Simulation summary

compound & symmetry & system & measured & method & remark & result \\
\hline
Cd₆STe₅ & #21 & neutral missing Cd atom (next to 4 Te), 24-atom cell, chemical potentials of the pure elements & - & r2SCAN meta-GGA & - & defect formation enthalpy ΔHf 3.0 eV \\
Mn2ZnO6 & P-31m & neutral O vacancy, 27-atom cell, from the pure elements & - & MS-PBEl & doubtful: it includes the strain energy of another functional's geometry & defect formation enthalpy ΔHf 0.1 eV \\
(112̄0) Al₄InP₄As surface & #160 & 4.0 Å thin film & - & HSE06 hybrid DFT & - & calculated electronic band gap 2.9 eV \\
Y₂CaSe₄ & #10 & neutral missing Se atom (5-fold site), 28-atom supercell & - & r2SCAN meta-GGA & - & avg. 1NN radial relaxation around the defect (+ outward, − inward) -0.015 Å; largest displacement magnitude among host-lattice atoms 0.051 Å \\
WTiK₂N₄ & #82 & neutral Ti antisite on the W site, 40-atom cell, chemical potentials of the pure elements & - & PET-OMat-S (machine-learned potential) & - & defect formation enthalpy ΔHf 1.3 eV \\
Sn₃Zn₅Sr₂ & #35 & Ca substitutional on Sr (next to 4 Sn and 12 Zn), 1 out of 6 & - & GGA-PBEsol & - & density of states N(E) averaged over approximately EF ± 0.4 eV 0.271 states/eV per atom \\
V₇Ge & #139 & - & - & GGA-PBEsol & - & minimum optical phonon frequency ω_min at the Γ point (imaginary modes negative) 126.6 1/cm \\
Al₃InSbAs₃ & #25 & - & - & mBEEF & - & volume 26 Å³ per atom \\
M'-YTaO4 & P2/c & Cu substituting for Ta, 1 in 4 & YTaO4 (P2/c): optical gap = 5.1 eV (at an unstated temperature, from absorption and luminescence, on a powder) & HSE06 hybrid DFT & - & calculated largest eigenvalue gap in the neighborhood of the Fermi level 3.615 eV; calculated HOMO-LUMO gap 1.471 eV \\
(110) WHfO₄ surface & #109 & 9.6 Å thin film & - & HSE06 hybrid DFT & - & calculated smallest valence-to-conduction band gap at the same k-point 0.326 eV \\
IrCuK₂H₆ & #164 & neutral missing Ir atom, 60-atom supercell & - & r2SCAN+D3(BJ)-ATM & - & total spin magnetic moment of the cell 1 μ_B; maximum spin magnetic moment on a single atom 0.185 μ_B \\
ZrP₂O₆F₂ & #164 & atomically thin sheet, 3-layer-thick film & - & r2SCAN+D3(BJ) & - & electron affinity 3.5 eV \\
CdTlSbCl₆ & #149 & - & - & TASK & - & calculated largest eigenvalue gap in the neighborhood of the Fermi level 4.127 eV; calculated HOMO-LUMO gap 4.127 eV \\
HfCuNS & #166 & Cl substitutional on S, 1 out of 8 & - & HSE06 hybrid DFT & - & calculated largest eigenvalue gap in the neighborhood of the Fermi level 1.526 eV; calculated HOMO-LUMO gap 0.000 eV \\
Nb₁₂Se₃S & #202 & - & - & MS-PBEl & doubtful: it includes the strain energy of another functional's geometry & mixing enthalpy with respect to Pm3̄n Nb₃S and Pm3̄n Nb₃Se 2.733 meV atom⁻¹ \\
Pb8S3Se4Te & P4/mmm & Br substituting for Se (site 2 of 2), 1 in 8 & - & PBE0 & - & calculated largest eigenvalue gap in the neighborhood of the Fermi level 0.622 eV; calculated HOMO-LUMO gap 0.000 eV \\
CuGaSiO4 & I212121 & neutral O vacancy (next to 1 Ga and 1 Si), 28-atom cell, from the pure elements & - & r2SCAN meta-GGA & - & defect formation enthalpy ΔHf 3.9 eV \\
InAlN2 & Pna21 & (100) surface, 8.6 Å film & - & optB88-vdW & - & electron affinity 4.5 eV \\
VZnLa₂O₆ & #148 & neutral vanadium antisite on the La site, 30-atom cell, chemical potentials of the pure elements & - & HSE06 hybrid DFT & - & defect formation enthalpy ΔHf 3.9 eV \\
BiFeTi₃Sc₃Sb & #174 & - & - & DFT-LDA & - & calculated electronic band gap 0.0 eV \\
Au₂Zr₅HfN₂ & #139 & - & - & HSE06 hybrid DFT & - & heat of formation -1.0 eV/atom \\
(010) VZnO₃ surface & #63 & 20.3 Å thin film & - & HSE06 hybrid DFT & - & maximum spin magnetic moment on a single atom 0.788 μ_B \\
GaIn₂BSb₄ & #25 & neutral missing Ga atom, 32-atom cell, chemical potentials of the pure elements & - & GGA-PBEsol & - & defect formation enthalpy ΔHf 1.4 eV \\
AuPd₂ & #139 & neutral Au antisite on the Pd site, 27-atom supercell & - & HSE06 hybrid DFT & - & density of states N(E) averaged over approximately EF ± 0.4 eV 0.678 states/eV per atom \\
(100) Sn₄AuSb₂ surface & #12 & 11.9 Å thin film & - & vdW-DF & doubtful: it includes the strain energy of another functional's geometry & surface energy 0.4 J m-2 \\
Ta₃Ba₄LiO₁₂ & #229 & neutral Li antisite on the Ta site, 40-atom cell, chemical potentials of the pure elements & - & HSE06 hybrid DFT & doubtful: it includes the strain energy of another functional's geometry & defect formation enthalpy ΔHf 13.3 eV \\
Pd₂PtBa & #12 & neutral missing Pd atom, 36-atom cell, chemical potentials of the pure elements & - & r2SCAN+rVV10 & doubtful: it includes the strain energy of another functional's geometry & defect formation enthalpy ΔHf 1.6 eV \\
CoGe & Pnma & (100) surface, 8.0 Å film & - & r2SCAN meta-GGA & - & spin polarisation of the electronic states near the Fermi level -11.99 %; maximum spin magnetic moment on a single atom 1.616 μ_B \\
(001) Zn₂Pt₂Ti surface & #12 & 4.4 Å thin film & - & PBEsol+DMFT & - & calculated electronic band gap 0.0 eV \\
(010) Sn₃Pt₂MgSr₂ surface & #8 & 11.1 Å thin film & - & vdW-DF3-opt1 & - & density of states N(E) averaged over approximately EF ± 0.2 eV 0.466 states/eV per atom \\
ZnPd₆Mo & #123 & neutral Zn antisite on the Pd site (next to 4 Mo and 8 Pd), 32-atom supercell & - & SG4 & - & density of states N(E) averaged over approximately EF ± 0.4 eV 0.622 states/eV per atom \\
cubic TiSrO₃ & - & Bi substitutional on Sr, 1 out of 8 & - & r2SCAN meta-GGA & - & lattice constant a 3.914 Å; average nearest-neighbor distance at the 12-coordinate dopant site 2.726 Å; ΔV_atom/V_atom 0.070 % \\